LDA predicts that AuTlBr4 in C2/m, monoclinic has a mean atomic volume of 29.4 Å3/atom.
GGA-PBEsol predicts that BaSr2Ca3 in P4/mmm, tetragonal (remark: without LO-TO splitting) has a top zone-centre optical mode of 139 1/cm.
r²SCAN predicts that Zr2CrFe3 in R-3m, rhombohedral (remark: not the ground state; doubtful) has an electronic DOS in a window of about ±0.4 eV centered on the Fermi energy of 0.992 states/eV per atom, an electron spin polarization in an energy window around EF of -4.34 %, a max. Γ phonon freq. (computed cell) of 316.7 1/cm and a largest local magnetic moment (spin contribution) of 2.505 Bohr magnetons.
HSE gives Fr2NaBiH2F4 in I4/mmm, tetragonal a mean atomic volume of 20.5 Å3/atom.
LDA gives FeNi2Ge in Fm-3m, cubic a magnetic moment of 0.71 μB per atom.
evGW0@r2SCAN predicts that MgZn2S2Se in P3m1, trigonal (on the lattice of CdZn2S2Se) has a calculated minimum vertical band gap of 3.150 eV.
In experiments on In2O3 (R-3c), the volume is 12.61 Å³/atom (diffraction). r²SCAN predicts that In2O3 in C2/m, monoclinic has a mean atomic volume of 12.2 Å3/atom.
PET-MAD-S 1.6 (machine-learned potential) predicts that LaYBiSe in Cm, monoclinic has a max. Γ phonon freq. (computed cell) of 152.9 1/cm.
GGA-PBEsol predicts that LuGeS in P4/nmm, tetragonal has an electronic DOS in a window of about ±0.2 eV centered on the Fermi energy of 0.288 states/eV per atom, a G_Hill of 57.75 GPa, a Young's modulus E in the Hill approximation of 143.1 GPa, a C11 of 184.9 GPa, a C12 of 71.65 GPa and a C13 of 37.54 GPa.
GGA-PBEsol predicts that SnGeSi in P3m1, trigonal has a mean atomic volume of 25.5 Å3/atom.
GGA-PBEsol gives ScCuSe2 in P-3m1 a bulk modulus of 88 GPa.
HSE gives Zn2GaPN4 in I-4, tetragonal a mean atomic volume of 10.6 Å3/atom.
GGA-PBEsol gives Li2CdGeS3Se in Cm a lowest ω_opt(Γ) (< 0 if imaginary) of 64.01 1/cm.
PET-OMAD-S (machine-learned potential) predicts that CsRbSe in P4/nmm has a lowest ω_opt(Γ) (< 0 if imaginary) of 29.34 1/cm.
GGA-PBEsol predicts that Ag2CdGeTeSe3 in Cm has a bulk modulus of 51 GPa.
SevenNet-l3i5 (machine-learned potential) gives Hf2TiAlC4 in Pmmm a bulk modulus of 205 GPa.